Calculated properties

MS-B86bl run on NbCoNiAl (P4/nmm) (remark: doubtful) finished: net magnetization = 0.4 Bohr magnetons per atom
MS-B86bl run on Ta3Ni (Pm-3n, cubic), on the lattice of Ta3Pd finished: net magnetization = 0.0 Bohr magnetons per atom
WC run on TaCr4Al3 (P4/mmm, tetragonal) finished: net magnetization = 1.1 Bohr magnetons per atom
HSE06 hybrid DFT run on Heusler MnCo2Si (Fm-3m, cubic) finished: net magnetization = 1.3 Bohr magnetons per atom; vs measured: saturation moment per atom 1.25 μB (Heusler L2_1, low temperature magnetometry)